Simulation summary

When CdPbSe2 (R-3m, rhombohedral) is calculated with MACE-MPA-0 (machine-learned potential), the elastic stiffness c44 is 21.80 GPa, the polycrystalline Poisson's ratio ν (Hill average) is 0.325, the isotropic aggregate VP is 3.183 km s⁻¹, the transverse acoustic velocity vT in polycrystalline form is 1.619 km s⁻¹ and the elastic-constant Debye temperature TD is 180.9 K.
When SrPbTi2O6 (P4/mmm, tetragonal) is calculated with HSE06, the calculated minimum direct band gap is 3.373 eV.
When Co2PdPtCu4 (P4mm) (at 10 GPa) is calculated with WC, the net magnetization is 0.46 μB/atom.
We ran PBE on BaCo2AsPO8 (R3, rhombohedral) (-2% (0001) biaxial strain) and found that its lattice parameter a is 4.805 Å, its unit-cell parameter c is 25.13 Å, its density is 4.850 g/cc, its average nearest-neighbor distance ⟨dNN⟩ is 1.795 Å, its shortest bond length from Co to its first coordination sphere is 2.048 Å and its distance from cobalt to the furthest atom in its first coordination sphere is 2.105 Å.
We ran PBE on ZrW2Mo (P2/m, monoclinic) (under an applied pressure of 10 GPa) and found that its near-Fermi-level density of states (DOS, window half-width ≈ 0.2 eV) is 0.726 states/eV per atom and its mean Fermi speed is 5.286 10⁵ m/s.
We ran PBEsol on GdAgAl3 (I4mm) and found that its formation energy is -0.40 eV/atom.
When WZ aluminium arsenide is calculated with PBE, the atomic volume is 23.5 Å^3/atom. Experimentally, AlAs (F-43m) has a volume of 22.67 Å³/atom (diffraction).
When Lu2YSc3O9 (P3m1) (+1.5% biaxial strain in the (0001) plane) is calculated with MS2, the hole conductivity effective mass (directional harmonic mean) is 1.026 m_0, the strain energy is 5.264 meV/atom and the average in-plane stress (tensile positive) is 4.561 GPa.
When CsCl-type VRu is calculated with PBEsol, the density is 9.594 g/cc, the average nearest-neighbor distance ⟨dNN⟩ is 2.576 Å, the lattice parameter a is 2.974 Å and the mean bond length between the V site and its 8 nearest neighbours is 2.576 Å. In experiments on it, a = 2.99 Å (diffraction).
We ran PBEsol on Li2MnTa3O8 (R3m, rhombohedral) and found that its net magnetization is 0.31 μB/atom.
When HfTaC2 (P2/m, monoclinic) is calculated with LAK, the near-Fermi-level density of states (DOS, window half-width ≈ 0.4 eV) is 0.233 states/eV per atom.
When ScInO3 (R3c) is calculated with PBEsol, the effective mass of electrons is 0.39 m_0.
When WMoS2Te2 (P3m1, trigonal) (under uniaxial strain of -0.8% in the [1-100] direction) is calculated with rev-vdW-DF2, the average lateral strain is 0.165 %.
When ZrSiTe (zirconium silicon telluride) (P4/nmm, tetragonal) (under uniaxial strain of -2% in the [110] direction) is calculated with PBE+D3(BJ), the lowest q = 0 optical phonon frequency ν_opt (minus sign if imaginary) is 86.48 cm⁻¹.
We ran WC on Hf2Ni2GeSi3 (Pm, monoclinic) and found that its near-Fermi-level density of states (DOS, window half-width ≈ 0.2 eV) is 0.546 states/eV per atom.
When Hf2TaNbC4 (C2/m, monoclinic) (-1.5% (001) biaxial strain) is calculated with MACE-MPA-0 (machine-learned potential), the atomic volume is 11.6 Å^3/atom.
When Ca2Au2Pb (P4/mbm, tetragonal) is calculated with r²SCAN, the atomic volume is 25.1 Å^3/atom. In the lab, it shows a volume of 24.72 Å³/atom (293 K, diffraction).
When Ga6PAs2Sb3 (Pm, monoclinic) (under uniaxial strain of -1.5% in the [001] direction) is calculated with PET-MAD-S 1.6 (machine-learned potential), the atomic volume is 25.0 Å^3/atom.
We ran WC on ErHgSn (F-43m, cubic) and found that its net magnetization is 0.73 μB/atom.
We ran r²SCAN on HgSiN2 (P3m1, trigonal) (under an applied pressure of 10 GPa) (remark: doubtful) and found that its near-Fermi-level density of states (DOS, window half-width ≈ 0.2 eV) is 0.051 states/eV per atom.
We ran PBE on RuCoPdNi (Pmmm, orthorhombic) and found that its atomic volume is 13.0 Å^3/atom.
We ran EAM (force field) on W2Ni (Fm-3m) and found that its atomic volume is 16.9 Å^3/atom.
We ran r²SCAN on Na2TaNbO6 (Fm-3m) (-1% uniaxial strain along [110]) and found that its effective mass of electrons is 0.42 m_0.
When Cs2SnPbI6 (P4/mmm, tetragonal) is calculated with PET-MAD-S 1.6 (machine-learned potential), the K0 is 15 GPa.